DFT results

| formula | symmetry | system | method | remark | result | experiment |
|---|---|---|---|---|---|---|
| CdNaSb | Pnma | Cu substitutional on Cd (Cu_Cd), sublattice concentration 1/8 | DFT (r2SCAN) | - | unit cell dimension a 7.919 Å; b-axis length 4.694 Å; c 8.433 Å; ⟨d⟩ from the doped site to its 4 NNs 2.735 Å; relative change in volume per atom -2.999 % | - |
| AlCu2InO4 | C2/m | - | DFT-PBE | - | unit cell dimension a 11.65 Å; b-axis length 3.097 Å; c 5.490 Å; density 5.640 g/cm³; average distance from each atom to its closest neighbor 1.912 Å; conventional unit-cell parameter β 98.23 deg | - |
| GeSi7 | P-42m | (001) biaxial strain, ε∥ = -2.25% | DFT-PBEsol | - | unit cell dimension a 5.335 Å; c 5.574 Å | - |
| GeNi4O8Ti | F-43m | - | DFT-PBEsol | not the ground state | unit cell dimension a 8.233 Å | - |
| BO4V | I-4 | F substitutional on O (F_O), sublattice concentration 1/16 | DFT-PBEsol | - | unit cell dimension a 4.891 Å; c 7.309 Å; average nearest-neighbor distance at the doped site 1.591 Å | - |
| CuNi2O4 | Fd-3m | - | DFT-PBEsol | - | unit cell dimension a 8.081 Å | - |
| W2Mo2S5Se3 | P3m1 | - | r2SCAN+D3(BJ) | - | unit cell dimension a 3.215 Å; c 25.27 Å | - |
| AsGaInP | R3m | - | DFT-PBE | - | unit cell dimension a 4.140 Å; c 20.27 Å | - |
| Mg2LaTaO6 | R-3 | Y substituting for La, 1 in 4 | DFT-PBEsol | - | unit cell dimension a 5.532 Å; c 14.24 Å; ⟨d⟩ from the doped site to its 6 NNs 2.288 Å; relative change in volume per atom -1.441 % | - |
| Bi2MnSe2Te2 | R-3m | - | PBE+D3(BJ) | - | unit cell dimension a 4.147 Å; c 39.36 Å | - |
| AlGaS3 | C2/m | - | DFT-PBEsol | - | unit cell dimension a 15.48 Å; b-axis length 3.629 Å; c 6.985 Å; density 3.347 g/cm³; average distance from each atom to its closest neighbor 2.289 Å; conventional unit-cell parameter β 102.7 deg | - |
| AlBN2 | P-4m2 | - | DFT-PBEsol | - | unit cell dimension a 2.796 Å; c 4.126 Å; density 3.389 g/cm³; average distance from each atom to its closest neighbor 1.693 Å; mean N–neighbor distance (4 nearest neighbors) 1.743 Å | - |
| B1 rubidium hydride | - | - | DFT-PBE | - | unit cell dimension a 6.030 Å; density 2.619 g/cm³; average distance from each atom to its closest neighbor 3.015 Å; mean Rb–neighbor distance (6 nearest neighbors) 3.015 Å | a = 6.026 Å (298 K, diffraction), density 2.6 g/cm³ (rock salt, direct determination) |
| C2NbTa | P4/mmm | Ti substitutional on Ta (Ti_Ta), 12.5% Ti-doped | DFT (r2SCAN) | - | unit cell dimension a 3.159 Å; c 4.468 Å; ⟨d⟩ from the doped site to its 6 NNs 2.221 Å; relative change in volume per atom -0.467 % | - |
| α-PbO2-type GeO2 | Pbcn | - | DFT-PBEsol | - | unit cell dimension a 4.328 Å; b-axis length 5.349 Å; c 4.793 Å | - |
| gray tin (tin) | - | - | DFT-PBE | - | unit cell dimension a 6.660 Å; density 5.339 g/cm³; average distance from each atom to its closest neighbor 2.884 Å; smallest separation between two non-hydrogen atoms 2.884 Å | a = 6.491 Å (diffraction), density 5.75 g/cm³ (gray tin) |
| Mo4S7Se | Cm | - | PBE+D3(BJ) | - | unit cell dimension a 24.99 Å; b-axis length 3.165 Å; c 5.479 Å; conventional unit-cell parameter β 102.6 deg | - |
| PbSeSnTe | R3m | - | DFT-PBEsol | - | unit cell dimension a 4.380 Å; c 21.45 Å; density 7.442 g/cm³; average distance from each atom to its closest neighbor 3.046 Å; shortest nearest-neighbor distance 2.982 Å | - |
| BiMnSbTe4 | R3m | - | PBE+D3(BJ) | - | unit cell dimension a 4.243 Å; c 40.10 Å; density 7.141 g/cm³; average distance from each atom to its closest neighbor 2.951 Å; mean interlayer distance 13.37 Å | - |
| AsBi3Ga4 | Amm2 | Ge substitutional on As (Ge_As), sublattice concentration 1/4 | DFT-PBE | - | unit cell dimension a 4.417 Å; b-axis length 8.874 Å; c 12.60 Å; ⟨d⟩ from the doped site to its 4 NNs 2.541 Å; relative change in volume per atom -0.358 % | - |
| gallium telluride (GaTe) | - | two-dimensional crystal | DFT-PBEsol | - | unit cell dimension a 4.065 Å; b-axis length 23.46 Å; thickness excluding van der Waals radii 5.454 Å | - |
| sulvanite-type copper tantalum sulfide | - | Sb substitutional on S (Sb_S), sublattice concentration 1/16 | DFT-PBEsol | - | unit cell dimension a 5.441 Å; ⟨d⟩ from the doped site to its 4 NNs 2.619 Å; relative change in volume per atom 1.462 % | - |
| Hf5ZrN6 | P2/m | - | DFT-PBEsol | - | unit cell dimension a 5.515 Å; b-axis length 3.180 Å; c 7.801 Å | - |
| HfN3Ti2 | P-3m1 | - | DFT-PBEsol | - | unit cell dimension a 3.059 Å; c 7.423 Å; density 8.733 g/cm³; average distance from each atom to its closest neighbor 2.143 Å; shortest nearest-neighbor distance 2.118 Å | - |
| CsMn2P2 | I4/mmm | - | DFT-PBEsol | - | unit cell dimension a 3.751 Å; c 14.47 Å | a = 4.074, c = 14.12 Å (10 K, X-ray powder diffraction) |
| ScTaC2 | R-3m | - | DFT-PBE | - | unit cell dimension a 3.201 Å; c 15.93 Å | - |
| GeSiSn2 | P3m1 | - | DFT (r2SCAN) | - | unit cell dimension a 4.272 Å; c 14.17 Å | - |
| HfS2Se2Zr | P3m1 | P substitutional on Se (P_Se) (next to 3 Hf), sublattice concentration 1/8 | PBE+D3(BJ) | - | unit cell dimension a 3.656 Å; c 11.66 Å; ⟨d⟩ from the doped site to its 3 NNs 2.569 Å; relative change in volume per atom -2.101 % | - |
| ZnTe | - | (10-10) film, about 11 Å thick | DFT-PBE | - | unit cell dimension a 4.360 Å; b-axis length 7.176 Å; average distance from each atom to its closest neighbor 2.624 Å; thickness excluding van der Waals radii 9.273 Å | - |
| GeSbScTe4 | R3m | - | rev-vdW-DF2 | - | unit cell dimension a 4.188 Å; c 41.18 Å; density 5.971 g/cm³; average distance from each atom to its closest neighbor 2.933 Å; mean interlayer distance 13.73 Å | - |
| AlIn3O6 | R3 | - | DFT-PBE | - | unit cell dimension a 5.384 Å; c 14.25 Å | - |
| GaIn2Se3 | P1 | Sn substitutional on Ga (Sn_Ga) (site 2 of 2), sublattice concentration 1/6 | r2SCAN+D3(BJ) | - | unit cell dimension a 6.837 Å; b-axis length 6.836 Å; c 8.688 Å; ⟨d⟩ from the doped site to its 4 NNs 2.730 Å; relative change in volume per atom 1.350 % | - |